Simulation summary

| Crystal | Symmetry | Case | Theory | Atomic volume [A^3/atom] | lab value |
|---|---|---|---|---|---|
| FePdNi₂ | R3m, no. 160 | - | EAM (force field) | 12.2 | - |
| PbZnSeTe | R3m, no. 160 | - | PBE | 30.4 | - |
| RbYCdN₂ | P222, no. 16 | - | PET-OMAD-S (machine-learned potential) | 24.0 | - |
| AgCuAl₄ | Cmmm, no. 65 | - | PET-OMat-S (machine-learned potential) | 17.9 | - |
| HfGeSi₂O₈ | C2/m, no. 12 | - | PBE | 9.6 | - |
| PbMgSSe | R3m, no. 160 | - | WC | 29.7 | - |
| NiTaO4 | Cmmm | - | MACE-MPA-0 (machine-learned potential) | 11.5 | - |
| SiGe | Cm, no. 8 | 1 GPa | LDA | 21.7 | - |
| TaPtSe₄ | C2/c, no. 15 | uniaxial [010] strain of +0.75% | PBE+D3(BJ) | 21.4 | - |
| Ba₃Ga₃Si₂NbO₁₄ | P321, no. 150 | - | PBEsol | 14.1 | - |
| ZrGeSi₄N₈ | R3m, no. 160 | under biaxial strain of +1% in the (11-20) plane | GFN1-xTB (tight binding) | 9.8 | - |
| Cr₂WMoN₄ | Pmm2, no. 25 | under biaxial strain of +0.75% in the (001) plane | PBEsol | 9.2 | - |
| Ru | Fm-3m, no. 225 | - | r²SCAN | 13.6 | Ru (P63/mmc): volume = 13.57 Å³/atom (diffraction) |
| SrBi2Ta2O9 | I4/mmm | -1% biaxial strain in the (001) plane | r²SCAN | 13.4 | unstrained SrBi2Ta2O9 (I4/mmm): volume = 13.85 Å³/atom (diffraction) |
| BiSb | P2₁/m, no. 11 | uniaxial [001] strain of -3% | PBE | 33.9 | - |
| SrEu3O4 | Pm-3m | - | r2SCAN+rVV10 | 16.1 | - |
| CdZn₃SSe₃ | R3m, no. 160 | uniaxial [1-100] strain of +2% | r²SCAN | 23.5 | - |
| Y₃GaN₄ | P3m1, no. 156 | - | PBE | 16.6 | - |
| hcp Cr | P63/mmc | - | TPSS | 11.5 | Cr (Im-3m): volume = 11.99 Å³/atom (diffraction) |
| Ag₂SrSnS₄ | C2/m, no. 12 | - | PET-OMat-S (machine-learned potential) | 22.4 | - |
| TiMo | Cmmm | - | LAK | 16.7 | - |
| Cr₂Tl | I4/mmm, no. 139 | uniaxial [001] strain of +0.5% | PBEsol | 14.6 | - |
| Na₂H₂SbCl | Pm, no. 6 | 3 GPa | PET-MAD-S 1.6 (machine-learned potential) | 18.4 | - |
| LiCu₃In₂ | P-3m1, no. 164 | - | MACE-MPA-0 (machine-learned potential) | 18.7 | - |